{"compound": "GeS", "space_group": "Pmn2_1, no. 31", "expt.": "GeS (Pnma): volume = 20.54 Å³/atom (diffraction)", "method": "DFT (LDA)", "remark": "doubtful", "cell volume per atom [Å³ per atom]": 19}